Simulation summary

With PBE0, we obtain for BaWO4 (P21) a mean atomic volume of 15.2 Å3/atom. Calculations on RbTaAs2 (R-3m) with r²SCAN yield a mean atomic volume of 24.8 Å3/atom. Calculations on ZrNbNi (Pnma) with r²SCAN yield a mean atomic volume of 17.2 Å3/atom. With GGA-PBE, we obtain for Cs2TeO3 (P63) a mean atomic volume of 28.1 Å3/atom. With HSE, we obtain for LuGaO3 (C2/m) a mean atomic volume of 13.0 Å3/atom. With r2SCAN+U, we obtain for Sr2CrF6 (Immm) a mean atomic volume of 14.7 Å3/atom. Calculations on Cr2PoO6 (C2/c) with r2SCAN+rVV10 yield a mean atomic volume of 11.2 Å3/atom. In the lab, UO2F2 (R-3m) shows a volume of 16.03 Å³/atom (diffraction). With r2SCAN+rVV10, we obtain for UO2F2 (R-3m) a mean atomic volume of 15.3 Å3/atom.